Simulation summary

Crystal	Space group	Case	Theory	Remark	Result	experimental value
BaLa$_{2}$Nb$_{2}$O$_{9}$	I4/mmm, No. 139	+1% strain along [100], no Poisson relaxation	GGA-PBEsol	-	mean electron mass 0.42 electron masses	-
CaMgSb	I4/mmm, No. 139	-3% axial strain in the [001] direction	GGA-PBEsol	-	density of states within about 0.2 eV of the Fermi level 0.261 states/eV per atom; energy relative to the unstrained cell 7.460 meV/atom; uniaxial stress, positive in tension -3.086 GPa	-
Sr$_{2}$AuCuP$_{2}$	P$\bar{6}$m2, No. 187	-	LAK	-	density of states within about 0.2 eV of the Fermi level 0.104 states/eV per atom	-
V$_{3}$GaC	Pm$\bar{3}$m, No. 221	in the Ti$_{3}$GaC lattice	r²SCAN	-	mean distance to the nearest neighbour 2.245 Å; mean distance from the V site to its 2 nearest neighbours 2.073 Å	-
ZrNbSi2P2	P4mm	-	PET-OMAD-S (machine-learned potential)	without LO-TO splitting	top optical phonon 411 cm⁻¹	-
dihafnium silicide	I4/mcm, No. 140	-	BEEF-vdW	-	elastic constant C33 275.0 GPa; elastic constant C44 122.8 GPa; Poisson's ratio (Hill average) 0.213; longitudinal speed of sound in a polycrystal 4.982 km/s; transverse speed of sound in a polycrystal 3.007 km/s; elastic Debye temperature 373.1 K	-
alpha-elemental iron	-	120° spiral spin structure	LDA	-	density of states within about 0.4 eV of the Fermi level 1.455 states/eV per atom; largest spin moment on one atom 1.715 μB; energy relative to the parallel start 101.2 meV per Fe atom	Fe (α, Im-3m): ordered moment = 2.175 μB (for Fe, 300 K, spin moment)
Cr$_{5}$AlSi$_{4}$	P4/mmm, No. 123	-	r²SCAN	-	density 5.354 g/cm³; mean distance to the nearest neighbour 2.503 Å; lattice constant a 2.957 Å; lattice constant c 14.17 Å; mean distance from the Cr site to its first shell of neighbours 2.660 Å	-
YCo2P2	P4/nmm	-	HSE	-	density of states within about 0.2 eV of the Fermi level 0.277 states/eV per atom; spin polarisation near the Fermi level -5.57 %; largest spin moment on one atom 1.067 μB	-
Cd3SnSi2O8	C2/m	-	GGA-PBEsol	-	median energy of the optical transitions 6.420 eV; hole mass (harmonic mean over directions) 4.328 m_e	-
CsRbTeSe	P3m1	-	vdW-DF-cx	doubtful	hole mass (harmonic mean over directions) 1.491 m_e	-
GeSiO4	Fdd2	-	r²SCAN	-	longest distance from Si to its first shell of neighbours 1.626 Å	-
Pd$_{2}$CuGa	P4/mmm, No. 123	under biaxial strain of -1.6% in the (001) plane	r²SCAN	-	density of states within about 0.2 eV of the Fermi level 0.183 states/eV per atom; energy relative to the unstrained cell 4.177 meV/atom; mean in-plane stress, positive in tension -2.920 GPa	-
manganese monotelluride	I$\bar{4}$m2, No. 119	-	optB86b-vdW	-	net moment 0.00 μB per atom	-
elemental nitrogen	Cmcm, No. 63	-	QSGW	-	computed band gap 14.95 eV	N2 (Pa-3): optical gap = 8.5 eV (film, 6 K, VUV absorption)
MgCdSc3Ag	I4/mmm	-1% biaxial strain in the (110) plane	HSE	-	volume 21.5 Å³ per atom	-
TaPd9Ga2	P4/mmm	-	r²SCAN	-	density of states within about 0.4 eV of the Fermi level 0.434 states/eV per atom	-
MgInSnSb	P4mm, No. 99	-	GGA-PBEsol	-	energy of formation -0.08 eV per atom	-
LuVO$_{3}$	Pnma, No. 62	under an applied pressure of 5 GPa	r²SCAN	-	net moment 0.40 μB per atom	-
trilithium tantalate	Pmma, No. 51	-	r²SCAN	doubtful: it includes the strain energy of another functional's geometry	energy relative to the Pmn21 order 143.5 meV/atom	-
Cd$_{6}$S$_{2}$SeTe$_{3}$	P3m1, No. 156	-	r²SCAN	-	volume 30.7 Å³ per atom	-
Ge4SeTe3	Pm	+1.6% uniaxial strain along [100], other dimensions held	HSE12s	-	computed smallest direct gap 0.665 eV	-
CsBiF$_{4}$	C2, No. 5	-	GGA-PBEsol	-	volume 20.2 Å³ per atom	-
Ru$_{2}$FeAl	Fm$\bar{3}$m, No. 225	-	MACE-MPA-0 (machine-learned potential)	not the ground state	energy of formation -0.32 eV per atom	-
FeIr3	P63/mmc	-	HISS	not the ground state	density of states within about 0.2 eV of the Fermi level 0.492 states/eV per atom; spin polarisation near the Fermi level 3.29 %; largest spin moment on one atom 3.668 μB	-
Mg$_{3}$ZnSeS$_{2}$Te	Pmm2, No. 25	29% unlike-species pairs, Pmm2 ordering	GGA-PBEsol	-	energy relative to the Pmm2 order with 57% unlike pairs -3.467 meV/atom	-
Ni5Al6	Immm	+2% biaxial strain in the (001) plane	r²SCAN	-	density of states within about 0.4 eV of the Fermi level 0.389 states/eV per atom; energy relative to the unstrained cell 9.636 meV/atom; mean in-plane stress, positive in tension 5.937 GPa	-
Cd$_{4}$MgHgSe$_{4}$Te$_{2}$	Pmm2, No. 25	under an applied pressure of 3 GPa	HSE	-	volume 29.0 Å³ per atom	-
Hf$_{2}$MoSiC$_{4}$	P3m1, No. 156	40% unlike-species pairs, P3m1 ordering	GGA-PBEsol	-	density of states within about 0.4 eV of the Fermi level 0.301 states/eV per atom	-
Ti$_{4}$AlC$_{2}$O	P$\bar{6}$m2, No. 187	in the Ti$_{4}$GaC$_{2}$O lattice	r²SCAN	-	mean distance to the nearest neighbour 2.201 Å; mean distance from the Al site to its 12 nearest neighbours 2.928 Å	-
UPdAs$_{2}$	P4/nmm, No. 129	-	HSE	doubtful	energy of formation -1.04 eV per atom	-
stannic selenide	R$\bar{3}$m, No. 166	-	r2SCAN+D3(BJ)	-	density 5.828 g/cm³; mean distance to the nearest neighbour 2.713 Å; lattice constant a 3.826 Å; lattice constant c 37.31 Å; mean distance from the Sn site to its 6 nearest neighbours 2.713 Å	SnSe2 (trigonal, P-3m1): density = 6.01 g/cm³